## monoclinic Al₂Te₃Se₂ in Cm
hybrid DFT (HSE06) results
remark: doubtful: it includes the strain energy of another functional's geometry
ΔE_mix vs. I4/m Al₂Se₅ and I4/m Al₂Te₅: 74.28 meV per atom

## trigonal InGa₃P₃As in P3m1
HISS results
theoretical energy gap: 1.85 eV

## tetragonal indium(III) phosphate in I4₁/amd
PET-OMAD-S (machine-learned potential) results
bulk modulus: 149 GPa
expt.: InPO4 (Cmcm): bulk modulus = 97 GPa (powder, synchrotron XRD in a diamond anvil cell)

## Y2Ga2AlN5 in R-3m, on the lattice of Y2Sc2AlN5
hybrid DFT (HSE06) results
theoretical lowest direct bandgap: 2.559 eV

## orthorhombic Cs₂PbClI₃Br₂ in Fmm2
BLYP results
remark: doubtful: it includes the strain energy of another functional's geometry
ΔH_f: -1.05 eV per atom

## Y3C2 in R-3m
r2SCAN+D3(BJ) results
average volume per atom: 21.1 Å^3/atom

## tetragonal tungsten digermanide in I4/mmm, +0.75% [100] uniaxial strain
optB88-vdW results
DOS near E_F (about ±0.2 eV): 0.314 states/eV per atom
Fermi-surface average of v_F: 4.422 10⁵ m/s
strain energy E_s: 0.694 meV per atom
axial stress under uniaxial loading (tensile positive): 1.897 GPa

## tetragonal HfAu₄ in I4/m, uniaxial strain ∥ [001]: +1%, transverse dimensions constant
DFT (r2SCAN) results
remark: without LO-TO splitting
top zone-centre optical mode: 134 cm⁻¹

## rhombohedral In₄Ga₃P₃As₄ in R3m, uniaxial strain ∥ [0001]: +3%, transverse dimensions constant
DFT (r2SCAN) results
strain energy E_s: 9.217 meV per atom
axial stress under uniaxial loading (tensile positive): 3.870 GPa

## orthorhombic Mg₃CdSe₄ in Cmmm
DFT (r2SCAN) results
ΔH_f: -1.24 eV per atom

## monoclinic Mg₂Si₂PSb₃ in C2
PBEsol0+SOC results
bulk modulus: 58 GPa

## orthorhombic GeSiO₄ in Cmmm, -1% (001) biaxial strain
rigid-ion Morse (force field) results
average volume per atom: 8.8 Å^3/atom

## BeCdHgZnS4 in Pm
hybrid DFT (HSE06) results
remark: without LO-TO splitting
top zone-centre optical mode: 509 cm⁻¹

## tetragonal MnZnS₂ in P-4m2
DFT (r2SCAN) results
conduction-band effective mass: 0.28 m₀

## orthorhombic Rb₂AuBr₃Cl in Amm2
hybrid DFT (HSE06) results
average volume per atom: 37.8 Å^3/atom

## orthorhombic AgCu₂AsSe₄ in Pmn2₁
DFT-PBEsol results
ΔH_f: -0.09 eV per atom

## tetragonal MnTlSn in I4mm
DFT-PBEsol results
average volume per atom: 21.6 Å^3/atom

## orthorhombic PdAgO₂ in Pmmm, -1% (001) biaxial strain
hybrid DFT (HSE06) results
remark: without LO-TO splitting
top zone-centre optical mode: 561 cm⁻¹

## MnNi2Ga in P4/mmm
r2SCAN+rVV10 results
DOS near E_F (about ±0.2 eV): 0.331 states/eV per atom
Fermi-surface average of v_F: 5.579 10⁵ m/s
spin polarization around the Fermi energy: -19.59 %
largest on-site spin moment: 3.733 μ_B
expt.: MnNi2Ga (Fm-3m): ordered moment = 3.05 μB (for Mn, 220 K, powder neutron diffraction)

## rhombohedral Y₃NO₃ in R-3m
DFT (LDA) results
conduction-band effective mass: 0.55 m₀

## tetragonal Rh₂Ni₂AsP in P4mm
DFT (r2SCAN) results
average volume per atom: 12.5 Å^3/atom

## tetragonal rutile stannic oxide, -2% (110) biaxial strain
rigid-ion Morse (force field) results
strain energy E_s: 16.33 meV per atom
mean in-plane stress (negative in compression): -11.40 GPa

## tetragonal ZrNb₂W₃ in P4/mmm
DFT-PBEsol results
bulk modulus: 215 GPa

## SrRh3Zn2 in P6/mmm
SevenNet-0 (machine-learned potential) results
c44: 43.33 GPa
ν_VRH: 0.336
longitudinal acoustic velocity (polycrystalline average): 4.632 km s⁻¹
polycrystalline transverse sound velocity: 2.304 km s⁻¹
Debye characteristic temperature from elastic data: 292.6 K